C14 Mn2Hf (P63/mmc) by vdW-DF-cx → formation energy -0.3 eV atom⁻¹ [lab value: formation enthalpy -60.9 kJ/mol, or -0.2104 eV/atom (powder, high-temperature direct synthesis calorimetry)]
triclinic KSbSe2 (P-1) by r²SCAN-L → formation energy -0.8 eV atom⁻¹
spinel Ga2ZnO4 by HSEsol → V/N 10 Å^3/atom
hexagonal Fe2BP3O12 (P63/m) by HSE06 → local spin moment on Fe 4.05 μB